Simulation summary

Experimentally, GaP (F-43m) has a volume of 20.24 Å³/atom (diffraction). We ran r²SCAN+rVV10 on wurtzite GaP (P63mc) and found that its volume is 20.1 Å^3/atom.

We ran r²SCAN on Y6Se2S (P2_1/c) and found that its volume is 26.4 Å^3/atom.

When Ag3LiO4 (Cmmm) is calculated with r²SCAN, the volume is 13.2 Å^3/atom.

When CsNa2AsO4 (I-42m) is calculated with r²SCAN+rVV10, the volume is 16.4 Å^3/atom.

We ran HSE on TiMoN2 (Pmmn) and found that its volume is 9.5 Å^3/atom.

We ran r²SCAN on Cr4AlAgSe8 (F-43m) and found that its volume is 21.5 Å^3/atom.

When Tl2PdF5 (P4/mmm) is calculated with r²SCAN, the volume is 19.1 Å^3/atom.

When Mo7Nb (P4/mmm) is calculated with r²SCAN, the volume is 15.9 Å^3/atom.

We ran r²SCAN on Bi3Sc4Te (Cmmm) and found that its volume is 26.7 Å^3/atom.

In the lab, Sr3Ge2B6O16 (P-1) shows a volume of 10.87 Å³/atom (293 K, diffraction). When Sr3Ge2B6O16 (P-1) is calculated with r²SCAN, the volume is 10.9 Å^3/atom.

We ran r²SCAN+rVV10 on chalcopyrite BeSnAs2 (I-42d) and found that its volume is 22.0 Å^3/atom.

When BaPdPtSb2 (P4/nmm) is calculated with r²SCAN, the volume is 24.4 Å^3/atom.

When La2Sr2O5 (Cmcm) is calculated with r²SCAN, the volume is 17.5 Å^3/atom.

When Ir3NiO6 (P2/m) is calculated with r²SCAN, the volume is 11.0 Å^3/atom.

We ran r²SCANh on CdBeSi2As4 (I-4) and found that its volume is 21.3 Å^3/atom.

When AgAsO2 (C2) is calculated with r²SCAN, the volume is 16.7 Å^3/atom.

When Sc3SiSe2 (C2/c) is calculated with r²SCAN, the volume is 20.5 Å^3/atom.

When Al8CoSc2 (P4/mmm) is calculated with r²SCAN, the volume is 16.4 Å^3/atom.

When Lu3Sb5O12 (I-43m) is calculated with r²SCAN, the volume is 15.2 Å^3/atom.

When Al3PtAc (I4mm) is calculated with r²SCAN, the volume is 21.4 Å^3/atom.

When Ta2Te (P4/nmm) is calculated with vdW-DF3-opt2, the volume is 21.5 Å^3/atom.

When Sc2MoO6 (P321) is calculated with r²SCAN, the volume is 11.6 Å^3/atom.

When Ca5Ge2N6 (C2/c) is calculated with r²SCAN, the volume is 15.0 Å^3/atom.

When Fe7Mn (Pmmm) is calculated with r²SCAN, the volume is 12.1 Å^3/atom.